Formula & Symmetry & Theory & Remark & Result & measured \\
\hline
NdTe & Fm-3m & MACE-MPA-0 (machine-learned potential) & - & modulus of rigidity (Hill average) 19.23 GPa; Young's modulus E in the Hill approximation 51.88 GPa; single-crystal elastic constant C11 146.0 GPa; single-crystal elastic constant C12 13.09 GPa; single-crystal elastic constant C44 5.45 GPa; VRH Poisson's ratio 0.349 & - \\
Li9Pb4 & P63/mmc & MACE-MPA-0 (machine-learned potential) & - & modulus of rigidity (Hill average) 11.27 GPa; Young's modulus E in the Hill approximation 29.25 GPa; single-crystal elastic constant C11 41.37 GPa; single-crystal elastic constant C12 22.34 GPa; single-crystal elastic constant C13 7.44 GPa; single-crystal elastic constant C33 59.67 GPa & - \\
ScLaBiTiO6 & R3 & CHGNet 0.3.0 (machine-learned potential) & - & modulus of rigidity (Hill average) 33.60 GPa; Young's modulus E in the Hill approximation 89.82 GPa; single-crystal elastic constant C11 170.6 GPa; single-crystal elastic constant C12 100.4 GPa; single-crystal elastic constant C13 65.93 GPa; single-crystal elastic constant C33 89.94 GPa & - \\
wurtzite SiGe & P63mc & optB88-vdW & - & modulus of rigidity (Hill average) 55.28 GPa; Young's modulus E in the Hill approximation 131.7 GPa; ΔE (vs. P3m1 phase) 17.39 meV/atom & - \\
trigonal SnTiS$_{2}$Se$_{2}$ & P3m1, trigonal & rVV10 & - & modulus of rigidity (Hill average) 19.67 GPa; Young's modulus E in the Hill approximation 50.17 GPa; single-crystal elastic constant C11 112.5 GPa; single-crystal elastic constant C12 30.64 GPa; single-crystal elastic constant C13 15.17 GPa; single-crystal elastic constant C33 38.20 GPa & - \\
cubic calcium tin oxide & - & GGA-PBE & - & modulus of rigidity (Hill average) 82.86 GPa; Young's modulus E in the Hill approximation 209.5 GPa; single-crystal elastic constant C11 291.3 GPa; single-crystal elastic constant C12 76.38 GPa; single-crystal elastic constant C44 69.58 GPa & CaSnO3 (Pnma): shear modulus = 89.3 GPa (powder, ultrasonic interferometry) \\
zincblende zinc sulphide & - & PBEsol+U & - & modulus of rigidity (Hill average) 36.73 GPa; Young's modulus E in the Hill approximation 95.48 GPa; single-crystal elastic constant C11 109.4 GPa; single-crystal elastic constant C12 64.47 GPa; single-crystal elastic constant C44 51.07 GPa & shear modulus = 31.2 GPa (β), Young's modulus = 74.5 GPa (zinc blende), C11 = 104 GPa (cubic, single crystal), C12 = 65.34 GPa (cubic, single crystal, 298 K, constant E), C44 = 46.2 GPa (cubic ZnS structure) \\
BaCaHf2O6 & Pm & MACE-MPA-0 (machine-learned potential) & doubtful & modulus of rigidity (Hill average) 54.37 GPa; Young's modulus E in the Hill approximation 144.6 GPa; VRH Poisson's ratio 0.330; longitudinal sound speed in the polycrystalline material 5.454 km s⁻¹; aggregate shear-wave velocity V$_{S}$ 2.747 km s⁻¹; elastic Debye temperature θ$_{D}$ 375.8 K & - \\